DFT results

We ran LDA on SiSSe (P3m1) (+0.75% shear strain between [1-100] and [0001]) and found that its mean high-frequency relative permittivity is 8.989 and its long-wavelength refractive index n_∞ averaged over polarisation directions is 2.998.
We ran PBEsol on RbTlTe (Pnma) and found that its V/N is 40.8 Å³ per atom.
We ran rev-vdW-DF2 on TaCdSe2 (P-6m2) and found that its bulk modulus B_0 is 44 GPa.
When TiHfGeSi₃ (C2) (uniaxially strained by +0.5% along [100]) is calculated with PET-OMAD-S (machine-learned potential), the E(ε) − E(0) is 0.293 meV per atom and the uniaxial stress (tension positive) is 1.227 GPa.
We ran SevenNet-0 (machine-learned potential) on Nb₂TaRb₃O₉ (Cm) (remark: without LO-TO splitting) and found that its highest phonon wavenumber at q = 0 (without LO–TO splitting) is 833 1/cm.
When SnGeO₄ (P2/c) ((100) biaxial strain, ε = -3.6%) is calculated with r2SCAN, the total (electronic + ionic) dielectric constant is 13.0.
When SnSi₂O₆ (C222) is calculated with LDA, the formation energy is -2.58 eV atom⁻¹.
We ran LDA on antifluorite Li₂S (remark: without LO-TO splitting) and found that its highest phonon wavenumber at q = 0 (without LO–TO splitting) is 400 1/cm. When it is measured, the highest zone-centre phonon is 373 cm⁻¹ (powder, Raman spectroscopy).
When AlGa₂As₃ (P3m1) ((0001) biaxial strain, ε = -2.25%) is calculated with PBE, the calculated band gap is 0.90 eV.
We ran PBE on 6H-SiC (P6₃mc) and found that its V/N is 10.5 Å³ per atom. Experiment gives it a volume of 10.36 Å³/atom (6-layer polytype, diffraction).
When CoY₂SrO₅ (Immm) ((001) biaxial strain, ε = +1.2%) is calculated with PBEsol, the density of states within about 0.2 eV of the Fermi energy is 0.187 states/eV per atom, the spin polarization ratio near the Fermi energy is -53.07 %, the E(ε) − E(0) is 3.352 meV per atom and the average in-plane stress (tensile positive) is 3.439 GPa.
We ran PBE on RuNi₂Ge (Fm3̄m) and found that its calculated band gap is 0.00 eV.
We ran rev-vdW-DF2 on Sr2Hf2Pb2Bi (Cc) (+3% shear strain between [001] and [010]) and found that its calculated band gap is 0.00 eV.
When Pd (I4/mmm) is calculated with AM05, the V/N is 14.6 Å³ per atom. As measured, Pd (Fm-3m) has a volume of 14.71 Å³/atom (diffraction).
When hexagonal FeGe is calculated with PBE, the unit-cell parameter a is 4.960 Å, the lattice parameter c is 4.048 Å, the ρ is 7.422 g cm⁻³ and the average nearest-neighbor distance is 2.479 Å. Measurements on it find a = 5.002, c = 4.055 Å (hexagonal B35 (CoSn type)).
We ran PBEsol on TiO2(B) (C2/m) (-2% biaxial strain in the (001) plane) and found that its unit-cell parameter a is 11.93 Å, its unit-cell edge length b is 3.659 Å, its lattice parameter c is 6.638 Å, its ρ is 3.819 g cm⁻³, its average nearest-neighbor distance is 1.836 Å and its shortest bond length from Ti to its first coordination sphere is 1.767 Å. As measured, TiO2 (C2/m) has a = 12.179, b = 3.741, c = 6.525 Å (powder, diffraction, on the paper's own axes). As measured, unstrained TiO2 (TiO2(B), monoclinic, C2/m) has a density of 3.73 g/cm³.
We ran MACE-MPA-0 (machine-learned potential) on PdPtV₆ (Pm3̄) ((001) biaxial strain, ε = -0.75%) and found that its V/N is 13.7 Å³ per atom.
When PbAu₂PSb (Amm2) (biaxially strained by +4.5% in the (001) plane, cell otherwise fixed) is calculated with SevenNet-l3i5 (machine-learned potential), the E(ε) − E(0) is 22.05 meV per atom and the average in-plane stress (tensile positive) is 2.446 GPa.
When Hf₃SiO₈ (Immm) (uniaxially strained by -1.6% along [010]) is calculated with PBEsol, the V/N is 11.0 Å³ per atom.
We ran GFN1-xTB (tight binding) on Pb5SSe4 (Immm) (+2.4% uniaxial strain along [001]) and found that its V/N is 25.5 Å³ per atom.
We ran PBEsol on HgCu₂SiSe₄ (I4̄) and found that its unit-cell parameter a is 5.605 Å, its lattice parameter c is 11.25 Å, its ρ is 6.309 g cm⁻³, its average nearest-neighbor distance is 2.380 Å, its shortest bond length from Se to its first coordination sphere is 2.323 Å and its longest Se bond length in the first coordination shell is 2.635 Å. In the lab, HgCu2SiSe4 (wurtz-stannite, Pmn21) shows a density of 6.248 g/cm³ (300 K, X-ray).
When Ge₅S₄Se₆ (P3̄m1) (biaxially strained by +3.6% in the (0001) plane, cell otherwise fixed) is calculated with rev-vdW-DF2, the density of states within about 0.4 eV of the Fermi energy is 0.289 states/eV per atom, the E(ε) − E(0) is 25.21 meV per atom and the average in-plane stress (tensile positive) is 4.823 GPa.
We ran PBE on CuMgCaS₃ (P6̄2c) and found that its E − E(P6̄ ordering) is 31.97 meV per atom.
We ran HSE06@PBE on AlInN₂ (P3m1) and found that its calculated E_g^dir is 1.244 eV. Measurements on Al0.5In0.5N (alloy, wurtzite, P63mc) find an optical gap of 2.56 eV (film, sputtered on sapphire, degenerate n-type 10^20-10^21 cm-3, Burstein-Moss shifted).
We ran PBEsol on FeGeSi (Cmmm) ((001) biaxial strain, ε = -2%) and found that its longest Fe bond length in the first coordination shell is 2.524 Å and its strain perpendicular to the (001) plane is 1.174 %.
When LiKTe (P4/nmm) (biaxially strained by +3% in the (001) plane, cell otherwise fixed) is calculated with PBEsol, the lowest zone-center optical phonon frequency (negative if imaginary) is 67.55 1/cm, the mean high-frequency relative permittivity is 4.541, the long-wavelength refractive index n_∞ averaged over polarisation directions is 2.131 and the refractive index difference n_e − n_o is -0.091.
We ran PBE+D3(BJ) on W2Mo2Se7Te (P3m1) (+2% biaxial strain in the (0001) plane) and found that its unit-cell parameter a is 3.371 Å, its lattice parameter c is 25.57 Å, its ρ is 8.180 g cm⁻³, its average nearest-neighbor distance is 2.562 Å, its shortest bond length from W to its first coordination sphere is 2.553 Å and its longest W bond length in the first coordination shell is 2.554 Å.
When ScGaAl2O6 (Cm) is calculated with PBEsol, the ρ is 4.440 g cm⁻³, the average nearest-neighbor distance is 1.886 Å, the unit-cell parameter a is 10.86 Å, the unit-cell edge length b is 2.957 Å, the lattice parameter c is 6.404 Å and the β (conventional cell) is 105.8 degrees.
We ran PBE on SnCdO₃ (C2/m) and found that its V/N is 14.6 Å³ per atom.
We ran LDA on B2 LiMg and found that its density of states within about 0.2 eV of the Fermi energy is 0.404 states/eV per atom and its Fermi-surface average of v_F is 8.940 10⁵ m/s.
When CrMoAl8 (C2/m) is calculated with PBEsol, the first-shell ⟨d⟩ at the Al site is 2.674 Å.
We ran rSCAN on SnGeSi₂O₈ (Cmm2) and found that its hole conductivity effective mass (directional harmonic mean) is 1.415 m_e.